Calculated properties

According to PBEsol, Mn2SeTe (Cm) ((010) plane strained biaxially by +2%) has a calculated energy band gap of 0.75 eV. Experimentally, Mn2SeTe (alloy, P63mc) has a band gap of 2.7 eV (film, UV-visible optical transmission).
At the LDA level, SrAl4 (I4/mmm) ((100) plane strained biaxially by -0.8%) shows a calculated energy band gap of 0.00 eV.
At the HSEsol level, ScAlN2 (P4/mmm) shows a calculated energy band gap of 1.72 eV.
According to r2SCAN, V4C3Si (P63/mmc) has a calculated energy band gap of 0.00 eV.
At the r2SCAN+rVV10 level, TiNbC2 (R-3m) shows a calculated energy band gap of 0.00 eV.
At the r2SCAN level, alpha-TeO2 (P41212) shows a calculated energy band gap of 3.15 eV. Experimentally, TeO2 (P41212) has an optical gap of 3.75 eV (α).
According to LDA, MgZnO2 (R-3m) has a calculated energy band gap of 2.62 eV. Experimentally, MgZnO2 (alloy, P63mc) has a band gap of 4.5 eV (film).
At the HSE06 level, Pb2TiZrO6 (I4mm) shows a calculated energy band gap of 3.42 eV.
At the HSE06@PBE level, Cs3BiSbBr9 (P3m1) shows a calculated energy band gap of 2.97 eV.
At the PBE+D3(BJ) level, Ge3Si3N8 (C2) (-1.5% uniaxial strain along [001]) shows a calculated energy band gap of 2.84 eV.
According to PBEsol, Co3NiSi4 (R3) (P = 12 GPa) has a calculated energy band gap of 0.00 eV.
According to r2SCAN, In2Ga2PSbAs2 (C2) (uniaxial [010] strain of +1.5%) has a calculated energy band gap of 0.16 eV.